First-principles data

| formula | space group | system | theory | remark | result | experiment |
|---|---|---|---|---|---|---|
| BeBaSi (10-11) surface | P6_3/mmc | - | r²SCAN+rVV10 | - | WF 2.62 eV | - |
| Cu2NiSr3 | P-3m1 | - | r²SCAN | the magnetic order is undecided | magnetic moment 0.03 μB per atom | - |
| AlMg2Sr2LiN4 | P2_1/m | - | an estimate of Ce³⁺'s light (PBEsol ΔSCF and a learned potential's force constants) | - | predicted Stokes shift ΔS of the Ce³⁺ activator 0.17 eV; est. emission FWHM per band (Ce³⁺ doublet, 300 K) 176 meV | - |
| CuKTe | P6_3/mmc | - | DD-r²SCANH with spin-orbit coupling | - | calculated energy gap 1.83 eV | - |
| Ba4SbI5 | Immm | - | HSEsol | - | calculated smallest direct band-gap energy E_g,dir 1.90 eV; mass density 4.61 g/cm3 | - |
| Co2ZnB2 | Pmmn | (001) surface, slab: large | RPBE | - | RPBE-calculated carbon adsorption energy ΔE_C* 2.86 eV; RPBE-calculated oxygen adsorption energy ΔE_O* 0.25 eV; carbon adsorption energy minus oxygen adsorption energy calculated with the RPBE functional 2.61 eV | - |
| ZnMn6B6 | Cmmm | - | GGA-PBEsol | - | K_0 255 GPa | - |
| Al2Ca5 (101) surface | Ibam | - | r²SCAN | - | surface energy per unit area 0.64 J/m^2 | - |
| RuGa14SiN16 | Cm | - | r²SCAN | - | magnetic moment 0.06 μB per atom | - |
| Ca3SiBr2 | I4/mmm | - | r²SCAN+rVV10 | - | V/N 27.9 A^3/atom | - |
| Au4Li5 | P-3m1 | - | DFT-LDA | - | K_0 68 GPa | - |
| La3SbN | P6_3/mmc | - | r²SCAN | - | E_f -1.24 eV per atom | - |
| cubic perovskite ZrBaO3 | - | - | r²SCAN | - | mass density 6.18 g/cm3; decomposition energy (negative if stable) -52 meV/atom; cohesive energy E_c 6.85 eV per atom | density 6.26 g/cm³ (pycnometry) |
| CaW6O12 | R-3 | - | HSE | - | calculated smallest direct band-gap energy E_g,dir 2.22 eV | - |
| Ir2CoW | Cmcm | - | r²SCAN | - | rigidity modulus 157 GPa; Young modulus 405 GPa | - |
| Cs3RbHfO4 | Ima2 | - | r²SCAN+rVV10 | - | E_f -2.18 eV per atom | - |
| InYTe2 | R-3m | - | r²SCANh | - | magnetic moment 0.00 μB per atom | - |
| Al3SbP2 | P-4m2 | - | r²SCAN+rVV10 | - | magnetic moment 0.00 μB per atom | - |
| Zn2Ta4C3 | P-3m1 | - | r²SCAN | - | area-averaged γ of the equilibrium crystal shape (ECS) 1.25 J/m^2; surface area fraction of the dominant form on the equilibrium crystal shape 50 %; equilibrium crystal shape (ECS) flatness 2.39; Wulff shape elongation 1; formation energy ΔE_f for a 5 nm crystallite -0.320 eV per atom | - |
| Ta3Zr2ScC6 | C2/m | slab: large | r²SCAN | - | DFT-r2SCAN adsorption energy of atomic hydrogen -0.35 eV; DFT-r2SCAN adsorption energy of atomic sulfur -1.15 eV; hydrogen adsorption energy minus sulfur adsorption energy with the r2SCAN meta-GGA functional 0.81 eV | - |
| PtNiSi | Pnma | - | r²SCAN | - | mass density 12.39 g/cm3; decomposition energy (negative if stable) 31 meV/atom; cohesive energy E_c 5.63 eV per atom; DOS(E_F) 0.16 per eV per atom | - |
| Ru4WSc3 (11-20) surface | R-3m | - | r²SCAN | - | surface energy per unit area 2.39 J/m^2 | - |
| Al4Cd4LiNa3P8 | P1 | - | r²SCAN | - | mass density 3.50 g/cm3; decomposition energy (negative if stable) 26 meV/atom; cohesive energy E_c 3.09 eV per atom | - |
| Mn2Pd5Pb | C2/m | (001) surface | RPBE | - | RPBE-calculated hydrogen adsorption energy ΔE_H* -0.24 eV | - |
| Er3Zn4Si4 | C2/m | - | r²SCAN | - | area-averaged γ of the equilibrium crystal shape (ECS) 1.06 J/m^2; surface area fraction of the dominant form on the equilibrium crystal shape 35 %; equilibrium crystal shape (ECS) flatness 1.68; Wulff shape elongation 1.04; Wulff crystal sphericity 0.87; formation energy ΔE_f for a 5 nm crystallite -0.377 eV per atom | - |
| Na3BO3 | P6_3/m | - | r²SCAN | - | V/N 12.1 A^3/atom | Na3BO3 (P21/c): volume 12.18 Å³/atom (diffraction) |
| BiAuBa2 | Fm-3m | - | r²SCAN+rVV10 | - | rigidity modulus 17 GPa; Young modulus 45 GPa | - |
| AlGa2Se3 | P-3c1 | hydrogen interstitial | the study of a defect (r²SCAN+rVV10, against HSE06's band edges) | - | defect formation energy (DFE) with E_F at the center of the band gap, under defect-favoring growth conditions 1.44 eV | - |
| Bi2Sn12HgPt2Ir11 (0001) surface | R-3m | different surface termination | r²SCAN | - | WF 4.19 eV | - |
| Zr2MgN | P6_3/mmc | - | r²SCAN | - | E_f -0.98 eV per atom | - |
| Pd3AsSe2S3 | P2_12_12_1 | - | r²SCAN | - | V/N 19.4 A^3/atom | - |
| BeBr2 | Ibam | - | HSE06+D3 | - | V/N 25.9 A^3/atom | volume 26.77 Å³/atom (diffraction) |